Computed values

Within PBE, HfTiGe2 [Cmmm] (-1.5% uniaxial strain along [010]) is found to have a cell volume per atom of 17.5 A^3/atom.

Within PBEsol+D3(BJ), cubic perovskite KMgF3 [Pm-3m] is found to have a cell volume per atom of 12.3 A^3/atom. Experimentally, KMgF3 (Pm-3m) has a volume of 12.67 Å³/atom (diffraction).

Ga5AlN4P2 [Cm] (-1% biaxial strain in the (001) plane) was studied in PBE, where its cell volume per atom equals 14.1 A^3/atom.

Within PBE+D3(BJ), Sb$_{2}$S$_{3}$ [C2/m] is found to have a cell volume per atom of 23.8 A^3/atom. Experimentally, Sb2S3 (Pnma) has a volume of 24.38 Å³/atom (293 K, diffraction).

stannite Cu2HgSiTe4 [I-42m] (-0.75% uniaxial strain along [110]) was studied in r2SCAN, where its cell volume per atom equals 27.9 A^3/atom.

CaPbZrTiO$_{6}$ [Pmm2] was studied in MACE-MPA-0 (machine-learned potential) (remark: doubtful: it relaxed to a cell whose proportions differ from the given one's by over 8%), where its cell volume per atom equals 14.6 A^3/atom.

Within WC, B2 ZnY is found to have a cell volume per atom of 21.9 A^3/atom. When ZnY (Pm-3m) is measured, the volume is 22.90 Å³/atom (diffraction).

Within r2SCAN, rocksalt NaBr [Fm-3m] (P = 6 GPa) is found to have a cell volume per atom of 21.9 A^3/atom. Experimentally, NaBr (Fm-3m) at ambient pressure has a volume of 26.65 Å³/atom (305 K, diffraction).

the cesium silver scandium chloride Cs$_{2}$AgScCl$_{6}$ [Fm-3m] was studied in LAK, where its cell volume per atom equals 29.3 A^3/atom.

the tantalum vanadium sulfide TaVS$_{5}$ [I4mm] (P = 2 GPa) was studied in PBEsol, where its cell volume per atom equals 29.9 A^3/atom.

Y5Si3Ge [P63/mcm] was studied in PET-MAD-S 1.6 (machine-learned potential), where its cell volume per atom equals 23.7 A^3/atom.

the thorium antimonide ThSb$_{2}$ [P4/nmm] (+0.75% (110) biaxial strain) was studied in PET-OMat-S (machine-learned potential), where its cell volume per atom equals 30.2 A^3/atom. As measured, unstrained ThSb2 (P4/nmm) has a volume of 28.97 Å³/atom (diffraction).

TaNbC2 [P-6m2] was studied in PET-OMat-S (machine-learned potential), where its cell volume per atom equals 13.3 A^3/atom.

Within AM05, the tin germanide SnGe [P6$_{3}$/mmc] (remark: doubtful: it relaxed to a cell whose proportions differ from the given one's by over 8%) is found to have a cell volume per atom of 23.4 A^3/atom.

Within LDA, RuFeTe4 [P2/m, No. 10] is found to have a cell volume per atom of 21.0 A^3/atom.

SiC [P6$_{3}$/mmc] was studied in PBE+D3(BJ), where its cell volume per atom equals 15.8 A^3/atom. Experimentally, SiC (24-layer polytype, R3m) has a volume of 10.37 Å³/atom (diffraction).

Within MACE-MPA-0+D3(BJ) (machine-learned potential), NaZnCO$_{3}$F [P-6m2] is found to have a cell volume per atom of 11.8 A^3/atom.

Within rSCAN, the yttrium scandium nitride YSc$_{2}$N$_{3}$ [P-3m1] is found to have a cell volume per atom of 12.5 A^3/atom.

Within revPBE, alpha-GeTe [R3m] is found to have a cell volume per atom of 29.5 A^3/atom. Experimentally, GeTe (Fm-3m) has a volume of 27.27 Å³/atom (diffraction).

AuAg12In3 [Pmmm] (+0.8% uniaxial strain along [010]) was studied in PET-OMAD-S (machine-learned potential), where its cell volume per atom equals 17.5 A^3/atom.

the lanthanum palladium indium oxide LaPdInO$_{4}$ [I4mm] (P = 16 GPa) was studied in MACE-MPA-0 (machine-learned potential), where its cell volume per atom equals 12.5 A^3/atom.

Cu2GaAlS4 [I-4] (+2.25% biaxial strain in the (001) plane) was studied in vdW-DF2, where its cell volume per atom equals 21.2 A^3/atom.

Within PBE, the platinum gold cadmium germanide Pt$_{2}$Au$_{2}$CdGe [P-6m2] (P = 3 GPa) is found to have a cell volume per atom of 17.0 A^3/atom.

Within PBE, HfTa$_{3}$C$_{2}$N$_{2}$ [P3m1] (uniaxially strained by -1.6% along [0001]) is found to have a cell volume per atom of 11.6 A^3/atom.

Within SevenNet-l3i5 (machine-learned potential), AlInP2 [P4/mmm] is found to have a cell volume per atom of 18.7 A^3/atom.

Within PET-MAD-S 1.6 (machine-learned potential), GaAlAsSb [R3m] is found to have a cell volume per atom of 25.8 A^3/atom.

the cobalt nickel silicide CoNiSi$_{4}$ [P4/mmm] (+1.5% (001) biaxial strain) was studied in GFN1-xTB (tight binding), where its cell volume per atom equals 14.3 A^3/atom.

Within MACE-MPA-0 (machine-learned potential), the Ta-V compound TaV [Cmmm] is found to have a cell volume per atom of 16.0 A^3/atom.

Within r2SCAN, the magnesium cadmium zinc oxide Mg$_{6}$CdZnO$_{8}$ [P2/m] (+1.5% (010) biaxial strain) is found to have a cell volume per atom of 10.0 A^3/atom.

Within MACE-MPA-0 (machine-learned potential), PbTiO3 [P4/mbm] is found to have a cell volume per atom of 12.6 A^3/atom. Measurements on PbTiO3 (P4mm) find a volume of 12.67 Å³/atom (158 K, diffraction).

Within MACE-MPA-0 (machine-learned potential), beta′-CuZn is found to have a cell volume per atom of 13.0 A^3/atom. In experiments on it, the volume is 12.77 Å³/atom (diffraction).

Within PBE, Sc$_{2}$O$_{2}$Te [I4/mmm] (uniaxially strained by +2% along [001]) is found to have a cell volume per atom of 16.7 A^3/atom.